DFT results

Crystal  Symmetry  Case  Functional  Remark  Theoretical band gap [eV]  observed
Zr₂TiHfO₈  I4̄2m  +1.5% equibiaxial strain in (001)  GW (G0W0 from PBE)  -  5.26  -
In₂Sc₂YN₅  P1  -  PBE0+D3(BJ)-ATM  -  3.29  -
zirconium orthogermanate (ZrGeO₄)  I4₁/a  -  GGA-PBE  -  3.78  -
ordered Ta₀.₂Nb₀.₈N  P6̄m2  -  PW91  -  0.00  -
elemental silicon (Si)  I4̄3m  at p = 1.5 GPa  GGA-PBE  -  1.33  Si (diamond, Fd-3m) at ambient pressure: band gap = 1.11 eV (298 K)
HfMnSi  P6₃/mmc  -  WC  doubtful  0.00  -
SnTiS₂Se₂  P3m1  lattice fixed to that of HfSnS₂Se₂  LDA  -  0.20  -
SnCdSSe  -  sheet, -1.6% biaxial strain in its plane  HSE06  -  0.69  -
ZrMnO₃  R3̄  -  GGA-PBEsol  -  1.89  -
ordered Cd₀.₅Zn₀.₅S  P3m1  ε = -3.6% along [0001], all other strain components zero  GLLB-SC  -  2.94  -
Ge8Si7C  Cm  -0.8% uniaxial strain along [001]  r²SCAN  -  0.00  -
In₂ScY₃N₆  Pmmm  -  GLLB-SC  -  1.30  -
FeCo  P4/mmm  lattice fixed to that of CoPt  AM05  -  0.00  unstrained FeCo (phase not stated): band gap = 0 eV (metallic, no gap)
TiZrBa₂O₆  P4/mmm  -  AM05  -  1.80  TiZrBa2O6 (alloy, Pm-3m): band gap = 3.3 eV (diffuse reflectance)
AlCr₂SbSe₆  R3  -  GGA-PBE  -  0.62  -
AlBN₂  P3m1  +4.5% equibiaxial strain in (0001)  r²SCAN  -  4.48  -
boron monophosphide (BP)  P6₃/mmc  -  HSE06  -  0.00  BP (F-43m): band gap = 2.0 eV (298 K)
ordered In₀.₅Ga₀.₅P  P3m1  (0001) plane strained biaxially by +4.5%, remaining dimensions unchanged  GW (G0W0 from PBE)  -  0.76  unstrained In0.5Ga0.5P (alloy, F-43m): band gap = 1.9 eV (298 K, direct, random alloy (disordered Ga/In))
Cd4SeTe3  Cm  +2.4% biaxial strain in the (100) plane, other dimensions held  HSE06@PBE  -  1.05  -
rock-salt niobium(IV) carbide  -  at p = 4.5 GPa  LAK  -  0.00  NbC (Fm-3m) at ambient pressure: band gap = 0 eV (a metal, no gap)
ordered Hf₀.₅Zr₀.₅S₂  -  atomically thin sheet  LAK  -  1.67  -
osmium sesquisilicide (Os₂Si₃)  Pbcn  +1.5% equibiaxial strain in (001)  PBE0@PBE  -  2.50  unstrained Os2Si3 (orthorhombic, Pbcn): band gap = 2.3 eV
PdCo  R3̄m  uniaxially strained by +1.5% along [0001]  revTPSS  -  0.00  unstrained Pd0.5Co0.5 (alloy): band gap = 0 eV (metallic, no gap)
InSb₅Al₂N₈  I4̄m2  -  GGA-PBEsol  -  0.00  -